CHGNet 0.3.0 (machine-learned potential) gives rock-salt SnSe [Fm-3m] (+1.5% biaxial strain in the (111) plane) a volume of 27.8 Å³/atom. Experimentally, unstrained SnSe (Fm-3m) has a volume of 27.27 Å³/atom (diffraction). LDA gives tetragonal ordered W₀.₅Mo₀.₅Ru [P4/mmm] a volume of 14.1 Å³/atom.